With r²SCAN, we obtain for cubic ordered Cd₀.₅Zn₀.₅Cr₂Se₄ in F4̄3m, #216 a magnetic moment per atom of 0.86 μ_B/atom.
With r²SCAN+rVV10, we obtain for monoclinic ordered Sn₀.₅Ge₀.₅Te in Pm, #6 a ΔHf of -0.14 eV per atom.
Calculations on orthorhombic Cs₃TaS₄ in Pnma, #62 with HSE06 yield a calculated energy band gap of 3.95 eV.
Calculations on ZrI3 in Pmmn with r²SCAN+rVV10 yield a mass per unit volume of 5.11 g/cm^3, an energy above the lowest-energy combination of other phases of -58 meV/atom and a cohesive energy Ec of 3.70 eV per atom. In the lab, ZrI3 (phase not stated) shows a density of 5.18 g/cm³.
Calculations on cubic K₂TeO₄ in Fd3̄m, #227 with r²SCAN yield a V/N of 17.9 Å3/atom. As measured, K2TeO4 (Pnma) has a volume of 18.52 Å³/atom (diffraction).
With PBE, we obtain for Ca6Cu2Sn7 in C2/m a magnetic moment per atom of 0.00 μ_B/atom.
With the RPA on formation and cohesion (on PBEsol's orbitals), we obtain for Heusler MgNi₂In (remark: from fcc In) a RPA formation energy of -0.22 eV per atom.
Calculations on monoclinic CrF₂ in P2₁/c, #14 with r²SCAN+U+rVV10 yield a ΔHf of -2.68 eV per atom. As measured, it has a formation enthalpy of -181 kcal/mol (single crystal, 298 K).